First-principles data

As measured, AlLiK2F6 (Fm-3m) has a volume of 12.06 Å³/atom (diffraction). With DFT (r2SCAN), we obtain for cubic AlLiK2F6 a volume per atom of 11.9 Å3/atom.